According to r2SCAN meta-GGA, monoclinic ordered PbS₀.₅Se₀.₅ in C2/m, no. 12 (-3% biaxial strain in the (001) plane) has a unit cell dimension a of 13.83 angstrom, a b-axis length of 4.167 angstrom, a c lattice constant of 7.644 angstrom, a ρ_calc of 8.083 g/cc, an average nearest-neighbor distance of 2.969 angstrom and a min. S–1NN distance of 2.941 angstrom.

At the r2SCAN meta-GGA level, rhombohedral Pt₃O₈ in R3̄, no. 148 shows a unit cell dimension a of 7.040 angstrom, a c lattice constant of 8.160 angstrom, a ρ_calc of 10.14 g/cc and an average nearest-neighbor distance of 1.943 angstrom.

According to r2SCAN meta-GGA, monoclinic FrAgF₅ in C2/m, no. 12 has a unit cell dimension a of 11.23 angstrom, a b-axis length of 4.216 angstrom, a c lattice constant of 7.014 angstrom, a ρ_calc of 5.438 g/cc, an average nearest-neighbor distance of 2.132 angstrom and a β (conventional cell) of 128.4 °.

At the r2SCAN meta-GGA level, tetragonal ordered Hf₀.₅Ti₀.₅GeO₄ in I4̄, no. 82 (at 2 GPa) shows a unit cell dimension a of 4.766 angstrom, a c lattice constant of 10.36 angstrom, a ρ_calc of 7.049 g/cc, an average nearest-neighbor distance of 1.817 angstrom, a min. Hf–1NN distance of 2.089 angstrom and a longest center-to-vertex distance in the Hf coordination polyhedron of 2.257 angstrom.

According to r2SCAN meta-GGA, MgS in P42/mnm (at 4 GPa) has a unit cell dimension a of 6.570 angstrom, a c lattice constant of 4.071 angstrom, a ρ_calc of 2.131 g/cc, an average nearest-neighbor distance of 2.377 angstrom, a min. S–1NN distance of 2.377 angstrom and a longest center-to-vertex distance in the S coordination polyhedron of 2.420 angstrom. Experiment gives MgS (Fm-3m) at ambient pressure a density of 2.68 g/cm³ (pycnometry).

At the r2SCAN meta-GGA level, tetragonal HfTa₂Cu in P4/mmm, no. 123 shows a unit cell dimension a of 2.869 angstrom, a c lattice constant of 8.441 angstrom, a ρ_calc of 14.44 g/cc, an average nearest-neighbor distance of 2.780 angstrom and an average nearest-neighbor distance around Ta (CN = 13) of 2.973 angstrom.

At the DFT (PBEsol) level, orthorhombic La₂PtCu in Amm2, no. 38 shows a unit cell dimension a of 4.482 angstrom, a b-axis length of 3.967 angstrom, a c lattice constant of 10.90 angstrom, a ρ_calc of 9.195 g/cc and an average nearest-neighbor distance of 2.910 angstrom.

According to r2SCAN meta-GGA, orthorhombic ordered Ta₀.₅Nb₀.₅As₀.₅P₀.₅ in Pmm2, no. 25 (-3% biaxial strain in the (001) plane) has a unit cell dimension a of 3.283 angstrom, a b-axis length of 3.292 angstrom, a c lattice constant of 11.95 angstrom, a ρ_calc of 9.761 g/cc, an average nearest-neighbor distance of 2.533 angstrom and a min. Ta–1NN distance of 2.511 angstrom.

According to r2SCAN meta-GGA, monoclinic V₂Al₃ in C2/m, no. 12 (+2% uniaxial strain along [001]) has a unit cell dimension a of 9.237 angstrom, a b-axis length of 3.336 angstrom, a c lattice constant of 6.554 angstrom, a ρ_calc of 4.198 g/cc, an average nearest-neighbor distance of 2.595 angstrom and a min. V–1NN distance of 2.491 angstrom.

At the r2SCAN meta-GGA level, orthorhombic PtCuPS₂ in Cmc2₁, no. 36 shows a unit cell dimension a of 3.684 angstrom, a b-axis length of 15.70 angstrom, a c lattice constant of 5.735 angstrom, a ρ_calc of 7.081 g/cc and an average nearest-neighbor distance of 2.218 angstrom.

At the r2SCAN meta-GGA level, PtAu3 in Pmmm shows a unit cell dimension a of 2.930 angstrom, a b-axis length of 3.944 angstrom, a c lattice constant of 5.852 angstrom, a ρ_calc of 19.30 g/cc and an average nearest-neighbor distance of 2.852 angstrom.

At the r2SCAN meta-GGA level, tetragonal HfCoNiSi₂ in I4̄m2, no. 119 shows a unit cell dimension a of 3.734 angstrom, a c lattice constant of 9.558 angstrom, a ρ_calc of 8.778 g/cc and an average nearest-neighbor distance of 2.366 angstrom.

At the r2SCAN meta-GGA level, orthorhombic HfGaAl₂ in Fmmm, no. 69 shows a unit cell dimension a of 5.491 angstrom, a b-axis length of 5.497 angstrom, a c lattice constant of 9.015 angstrom, a ρ_calc of 7.376 g/cc, an average nearest-neighbor distance of 2.745 angstrom and an average nearest-neighbor distance around Hf (CN = 12) of 2.899 angstrom.

According to r2SCAN meta-GGA, monoclinic Ga₃NPAs in Cm, no. 8 has a unit cell dimension a of 12.23 angstrom, a b-axis length of 3.683 angstrom, a c lattice constant of 5.158 angstrom, a ρ_calc of 5.184 g/cc, an average nearest-neighbor distance of 2.117 angstrom and an average Ga nearest-neighbor distance of 2.007 angstrom.

According to HSE06 hybrid DFT, monoclinic NaY₂AgSe₄ in P2/m, no. 10 (-1% uniaxial strain along [010]) has a unit cell dimension a of 7.204 angstrom, a b-axis length of 4.087 angstrom, a c lattice constant of 7.156 angstrom, a ρ_calc of 5.225 g/cc, an average nearest-neighbor distance of 2.884 angstrom and a min. Se–1NN distance of 2.850 angstrom.

According to r2SCAN meta-GGA, Cu2SnTe3 in Imm2 (-1.6% biaxial strain in the (001) plane) has a unit cell dimension a of 4.292 angstrom, a b-axis length of 12.78 angstrom, a c lattice constant of 6.195 angstrom, a ρ_calc of 6.144 g/cc, an average nearest-neighbor distance of 2.598 angstrom and a min. Te–1NN distance of 2.559 angstrom. As measured, Cu2SnTe3 (Imm2) has a = 4.274, b = 12.833 Å (powder XRD, on the paper's own axes). As measured, unstrained Cu2SnTe3 (cubic, F-43m) has a density of 6.29 g/cm³ (X-ray density, X-ray diffraction).